When phenacite-type Li₂O₄W is calculated with PBEsol, the formation energy is -2.28 eV/atom. In experiments on it, the formation enthalpy is -1603 kJ/mol.
When BaCuFTe (P4/nmm) is calculated with r2SCAN+D3, the formation energy is -2.15 eV/atom.
We ran BEEF-vdW on As₂Mn₂Sr (P-3m1) and found that its formation energy is -0.66 eV/atom.
When B₂Nd₃Ni₁₃ (P6/mmm) is calculated with r2SCANh, the formation energy is -0.34 eV/atom.
When rock-salt VN (Fm-3m) is calculated with revTPSS, the formation energy is -1.06 eV/atom. Measurements on VN (Fm-3m) find a formation enthalpy of -217.9 kJ/mol (298 K, Kubaschewski thermochemical tables).
We ran PBE+D3 on Au₃Ho (Pmmn) and found that its formation energy is -0.74 eV/atom.
When strontianite (CO₃Sr) is calculated with revTPSS, the formation energy is -2.29 eV/atom. In experiments on it, the formation enthalpy is -1218.7 kJ/mol (strontianite, 298 K).
When AuITe (P2₁/c) is calculated with r2SCAN, the formation energy is -0.17 eV/atom.
When cotunnite (Cl₂Pb) (Pnma) is calculated with vdW-DF3-opt2, the formation energy is -1.36 eV/atom. As measured, it has a formation enthalpy of -359.4 kJ/mol, or -1.242 eV/atom (C23, 298.15 K).
When C15 GdPt₂ is calculated with MACE-MPA-0 (a learned potential that was trained on PBE), at its own relaxed structure and not DFT's, the formation energy is -1.10 eV/atom. Experimentally, it has a formation enthalpy of -299.9 kJ/mol (powder, direct synthesis calorimetry).
We ran r2SCAN+D4 on TlCuSe2 (I-42d) and found that its formation energy is -0.29 eV/atom. When it is measured, the formation enthalpy is -97.91 kJ/mol, or -0.2537 eV/atom (298 K, EMF).
We ran r2SCAN on α-CuN₃ and found that its formation energy is 0.60 eV/atom. Measurements on it find a formation enthalpy of 66.7 kcal/mol, or 0.723 eV/atom (298 K).
We ran HSEsol on fergusonite LaNbO4 (C2/c) and found that its formation energy is -3.34 eV/atom.
We ran HSE06 on Tl3AsS4 (Pnma) and found that its formation energy is -0.34 eV/atom.
We ran BEEF-vdW on NbCo3 (P63mc) and found that its formation energy is -0.07 eV/atom. In the lab, NbCo3 (phase not stated) shows a formation enthalpy of -14.1 kcal/mol (298 K).
We ran PBE0 on inverse Heusler CoFe₂Ga and found that its formation energy is -0.10 eV/atom.
We ran PBE0 on cubic Co₃O₄ and found that its formation energy is -1.47 eV/atom. Measurements on it find a formation enthalpy of -891 kJ/mol (298 K).
When ClFeO (Pmmn) is calculated with HSEsol, the formation energy is -1.50 eV/atom. Experimentally, ClFeO (Pmmn) has a formation enthalpy of -411 kJ/mol (powder, 298.15 K, HCl solution calorimetry).
When CuAl2O4 (Fd-3m) is calculated with r2SCAN, the formation energy is -2.49 eV/atom. In experiments on CuAl2O4 (Fd-3m), the formation enthalpy is -1823 kJ/mol, or -2.6984 eV/atom (298 K).
We ran r2SCAN+rVV10, corrected for spin-orbit coupling on PrPt (Pnma) and found that its formation energy is -1.16 eV/atom. Experiment gives PrPt (Cmcm) a formation enthalpy of -206.9 kJ/mol (298 K, high temperature calorimetry).
When cubic F₂Sr (Fm-3m) is calculated with RPBE, the formation energy is -3.81 eV/atom. In experiments on it, the formation enthalpy is -1214 kJ/mol, or -4.194 eV/atom (298 K).
We ran r2SCAN0 on Cs₂O₁₂TeW₃ (P6₃) and found that its formation energy is -2.12 eV/atom.
When B₃KO₅ (P2₁/c) is calculated with vdW-DF-cx, the formation energy is -2.48 eV/atom. In the lab, K2B6O10 (phase not stated) shows a formation enthalpy of -1107.4 kcal/mol (polycrystal, 298 K, solution calorimetry).
When ClF₆Na₃Sn₂ (R-3c) is calculated with BEEF-vdW, the formation energy is -2.52 eV/atom.